Simulation summary

TaOI2 [C2/m] by PBE => volume 31.4 Å³/atom [lab value: volume = 26.61 Å³/atom (293 K, diffraction)]
NaMnVO4 [P-3] by r2SCAN+U => volume 13.8 Å³/atom [lab value: NaMnVO4 (Pnma): volume = 12.49 Å³/atom (293 K, diffraction)]